First-principles data

Crystal & Symmetry & System & Method & Remark & Result & measured \\
\hline
CuAgBiF₈ & Cm, No. 8 & - & SCAN+rVV10 & - & largest spin moment on one atom 0.803 μB & - \\
Ru₂Ni₂Cu₃ & R3m, No. 160 & (112̄0)-oriented surface, 3.9 Å slab & PBEsol & doubtful & largest spin moment on one atom 0.615 μB & - \\
Co₂Pt₅Ni₅ & C2/m, No. 12 & silver substituting for platinum (next to 8 Ni and 4 Pt), 1-in-15 replacement & HSE06 & - & largest spin moment on one atom 2.404 μB & - \\
Tl₂MnSnTe₄ & I4̄2m, No. 121 & (100)-oriented surface, 12.6 Å slab & PBEsol & not the ground state & largest spin moment on one atom 4.274 μB & - \\
WMoVSe6 & Cm & sheet, 1 layer & r2SCAN & - & largest spin moment on one atom 0.959 μB & - \\
MnPdO₄ & P2₁/c, No. 14 & - & MS1 & - & largest spin moment on one atom 2.627 μB & - \\
stillwellite-type SrBPO₅ & - & neutral hydrogen in an interstitial position, 24-atom host supercell & PBEsol & doubtful: differences from other cells or methods may come from unequal k-meshes, smearings or other settings & largest spin moment on one atom 0.637 μB & - \\
Ba₃TiFe₂O₉ & P3̄m1, No. 164 & - & PBEsol+SOC & doubtful: the moment doesn't fit the electron count, so bands are partly filled on this k-mesh & largest spin moment on one atom 3.025 μB; largest orbital moment on one atom, in size 0.019 μB & - \\
B2 MnPd & Pm3̄m, No. 221 & silver substituting for palladium, 1-in-16 replacement & PBEsol & doubtful: the result may have an error that comes from the set-up or the analysis & largest spin moment on one atom 3.858 μB & - \\
Fe₂Pt₃Ni₃ & F222, No. 22 & neutral nickel-on-platinum antisite defect (next to 4 Fe, 4 Ni and 4 Pt), 32-atom host supercell & HSE06 & - & largest spin moment on one atom 3.657 μB & - \\
Ba3NiGe2O8 & P-3m1 & Al substituting for Ge, 1 in 4 & r2SCAN & - & largest spin moment on one atom 1.955 μB & - \\
CsCeS₂ & R3̄m, No. 166 & - & PBEsol & - & largest spin moment on one atom 0.899 μB & - \\
MgV₄S₈ & F4̄3m, No. 216 & - & PBEsol & - & largest spin moment on one atom 1.310 μB & - \\
CsH₄AlO₂F₄ & C2/c, No. 15 & neutral aluminum self-interstitial, 24-atom host supercell & MS1 & doubtful: differences from other cells or methods may come from unequal k-meshes, smearings or other settings & largest spin moment on one atom 0.199 μB & - \\
AgCN₄H₄ & P1̄, No. 2 & neutral hydrogen vacancy (site 3 of 4), 40-atom host supercell & HSE06+D3(BJ) & doubtful: differences from other cells or methods may come from unequal k-meshes, smearings or other settings & largest spin moment on one atom 0.422 μB & - \\
orthorhombic CuGeO₃ & Pmma, No. 51 & - & rVV10+U & not the ground state & largest spin moment on one atom 0.711 μB & - \\
CaNi₂P₂O₈ & R3̄, No. 148 & - & WC & - & largest spin moment on one atom 1.592 μB & - \\
NiAlS₂ & I4̄2d, No. 122 & (110)-oriented surface, 7.3 Å slab & mBEEF & - & largest spin moment on one atom 1.028 μB & - \\
Rh₄Ni₅ & I4/mmm, No. 139 & (100)-oriented surface, 7.7 Å slab & HSE06 & - & largest spin moment on one atom 1.285 μB & - \\
VTeI & P2₁/m, No. 11 & atomically thin sheet, layer count 1 & rSCAN & - & largest spin moment on one atom 2.121 μB & - \\
NiCu₃O₆ & Cmmm, No. 65 & manganese substituting for copper (site 1 of 2), 1-in-9 replacement & r2SCAN & doubtful: two programs disagree under PBEsol & largest spin moment on one atom 3.208 μB & - \\
Na2RhF6 & P-31m & - & LDA & - & largest spin moment on one atom 0.629 μB & - \\
BaAuNiF6 & C2 & - & PBEsol & - & largest spin moment on one atom 1.550 μB & - \\
MnWO4 & Cmcm & - & r2SCAN+rVV10 & not the ground state & largest spin moment on one atom 4.306 μB & MnWO4 (wolframite, monoclinic P2/c): ordered moment = 4.5 μB (for Mn, 9 K, neutron diffraction) \\
MoVSe₄ & P3̄m1, No. 164 & - & HSE06+D3(BJ) & - & largest spin moment on one atom 1.347 μB & - \\
NaNiO₂ & P2₁/c, No. 14 & - & HSE06 & - & largest spin moment on one atom 0.903 μB & NaNiO2 (monoclinic Jahn-Teller distorted layered structure, C2/m): ordered moment = 1 μB (powder, for Ni, neutron diffraction) \\
MgSc₂HfO₆ & R3, No. 146 & niobium substituting for hafnium, 1-in-4 replacement & r2SCAN & doubtful: two programs disagree under PBEsol & largest spin moment on one atom 0.621 μB & - \\
MnHfAs₂O₈ & I4̄m2, No. 119 & - & mTASK & not the ground state & largest spin moment on one atom 4.716 μB & - \\
NaAcTe₂ & R3̄m, No. 166 & neutral actinium self-interstitial, 28-atom host supercell & HSEsol & - & largest spin moment on one atom 0.246 μB & - \\
β-ZnMoO₄ & - & selenium substituting for zinc, 1-in-4 replacement & vdW-DF-cx & doubtful: differences from other cells or methods may come from unequal k-meshes, smearings or other settings & largest spin moment on one atom 0.018 μB & - \\
H₂NiC₂N₄ & Pnnm, No. 58 & - & TPSS & - & largest spin moment on one atom 1.533 μB & - \\
Cs₂MoF₆ & P3̄m1, No. 164 & - & r2SCAN & - & largest spin moment on one atom 1.270 μB & - \\